First-principles data

GFN1-xTB (tight binding) gives tetragonal Ga4P2AsSb (space group No. 82) ((110) plane strained biaxially by +0.8%) a strain energy of 1.176 meV atom⁻¹ and a mean in-plane stress σ_∥ (positive = tensile) of 0.965 GPa.
PBE gives a sheet of HfS2 (biaxially strained in plane by +0.75%) a hole effective mass m_h* harmonically averaged over directions of 0.263 m0, a strain energy of 1.147 meV atom⁻¹ and an average in-plane stress (tensile positive) of 0.695 N/m.
Measurements on LiNbO2 (P63/mmc) at ambient pressure find a volume of 9.66 Å³/atom (diffraction). PBE+D3(BJ) predicts that trigonal LiNbO2 (space group No. 156) (pressurized to 6 GPa) has a volume of 9.3 Å^3/atom.
PBE gives monoclinic HfSi3O8 (space group No. 5) (uniaxial [001] strain of +1.6%) a volume of 18.6 Å^3/atom.
PBE gives monoclinic InAu7O4 (space group No. 12) ((100) plane strained biaxially by +1%) a lattice parameter b of 6.672 angstrom, a c-axis lattice parameter of 10.06 angstrom, a mass per unit volume of 11.00 g/cc and a relative change in the (100) interplanar spacing of -1.708 %.
PBEsol gives rhombohedral MgZnSi2O6 (space group No. 146) ((10-10) plane strained biaxially by +1%) a volume of 9.1 Å^3/atom.
PBEsol gives orthorhombic CdSnO3 (space group No. 62) a ΔE relative to C2/m of -83.83 meV atom⁻¹.
CHGNet 0.3.0 (machine-learned potential) gives cubic Ba2PbSnO6 (space group No. 225) (pressurized to 6 GPa) a volume of 15.0 Å^3/atom.